{"formula": "RbFeS2", "sg": "C2/c", "case": "on the lattice of RbFeSe2", "xc": "DFT (LDA)", "magnetic moment per atom [μ_B/atom]": 0.00}
{"formula": "SrMn2As2", "sg": "P-3m1", "case": "on the lattice of SrMn2P2", "xc": "DFT-r2SCAN", "remark": "doubtful: it relaxed to a cell whose proportions differ from the given one's by over 8%", "magnetic moment per atom [μ_B/atom]": 1.93}
{"formula": "tetragonal FeIn", "sg": "P4/mmm", "xc": "DFT-r2SCAN", "remark": "doubtful: it relaxed to a cell whose proportions differ from the given one's by over 8%", "magnetic moment per atom [μ_B/atom]": 1.27}
{"formula": "cubic CrFeCoPb", "sg": "F-43m", "case": "on the lattice of CrFeCoGe", "xc": "DFT-r2SCAN", "magnetic moment per atom [μ_B/atom]": 0.79}
{"formula": "L12 Mn3Ge", "xc": "DFT-HSE06", "magnetic moment per atom [μ_B/atom]": 3.21, "measured": "Mn3Ge (D0_22, I4/mmm): saturation moment per atom 0.23 μB (298 K, composition Mn3.4Ge)"}
{"formula": "inverse Heusler Mn2RuSn", "case": "-1.5% biaxial strain in the (111) plane", "xc": "r2SCAN+rVV10", "magnetic moment per atom [μ_B/atom]": 2.00}
{"formula": "cubic Mn2FePb", "sg": "F-43m", "xc": "DFT-r2SCAN", "remark": "not the ground state", "magnetic moment per atom [μ_B/atom]": 2.62}
{"formula": "trigonal CsNaMoCl6", "sg": "P312", "case": "-2.4% biaxial strain in the (0001) plane", "xc": "DFT (LDA)", "magnetic moment per atom [μ_B/atom]": 0.22}
{"formula": "cubic Ti3PbB", "sg": "Pm-3m", "case": "on the lattice of Ti3GaB", "xc": "DFT-r2SCAN", "magnetic moment per atom [μ_B/atom]": 0.00}
{"formula": "rhombohedral PtNi3O6", "sg": "R3", "case": "+1% biaxial strain in the (0001) plane", "xc": "LDA+U", "magnetic moment per atom [μ_B/atom]": 0.00}
{"formula": "cubic ZrPdNiGa", "sg": "F-43m", "case": "on the lattice of ZrPdNiSn", "xc": "DFT-r2SCAN", "magnetic moment per atom [μ_B/atom]": 0.00}
{"formula": "spinel MgV2O4", "sg": "Fd-3m", "case": "+3% biaxial strain in the (001) plane", "xc": "DFT-HSE06", "remark": "not the ground state", "magnetic moment per atom [μ_B/atom]": 0.57}
{"formula": "MnInAl2", "sg": "I4/mmm", "xc": "HISS", "magnetic moment per atom [μ_B/atom]": 1.00}
{"formula": "rhombohedral Ca2FeAgO6", "sg": "R-3", "xc": "PBEsol+SOC", "magnetic moment per atom [μ_B/atom]": 0.33}
{"formula": "Lu2HfIr3Co3In3", "sg": "Imm2", "xc": "rev-vdW-DF2", "remark": "not the ground state", "magnetic moment per atom [μ_B/atom]": 0.11}
{"formula": "orthorhombic NbVRh4Sn2", "sg": "Cmmm", "xc": "WC", "remark": "not the ground state", "magnetic moment per atom [μ_B/atom]": 0.23}
{"formula": "Mn2CdHgS3Se", "sg": "Pm", "xc": "DFT-r2SCAN", "remark": "not the ground state", "magnetic moment per atom [μ_B/atom]": 1.25}
{"formula": "tetragonal Pd3FeCu2", "sg": "P4/mmm", "xc": "DFT-r2SCAN", "magnetic moment per atom [μ_B/atom]": 0.66}
{"formula": "cubic Fe3Ge", "sg": "Fm-3m", "case": "+1.2% uniaxial strain along [111]", "xc": "r2SCAN+rVV10", "magnetic moment per atom [μ_B/atom]": 1.78, "measured": "unstrained Fe3Ge (Fm-3m): saturation moment per atom 1.323 μB (saturation magnetisation)"}
{"formula": "rhombohedral RbCrF6", "sg": "R-3", "case": "-3.6% biaxial strain in the (0001) plane, other dimensions held", "xc": "LDA+U", "magnetic moment per atom [μ_B/atom]": 0.12}
{"formula": "tetragonal Fr2RhF5", "sg": "P4/mmm", "xc": "r2SCAN-L", "magnetic moment per atom [μ_B/atom]": 0.00}
{"formula": "trigonal MoRuIrO6", "sg": "P3m1", "xc": "DFT-HSE06", "magnetic moment per atom [μ_B/atom]": 0.21}
{"formula": "tetragonal Mn4Pd4Ge", "sg": "I4/mmm", "case": "on the lattice of Ag4Pd4Ge", "xc": "DFT-r2SCAN", "magnetic moment per atom [μ_B/atom]": 1.96}
{"formula": "triclinic CrWCl5F", "sg": "P1", "xc": "DFT-HSE06", "remark": "not the ground state", "magnetic moment per atom [μ_B/atom]": 0.00}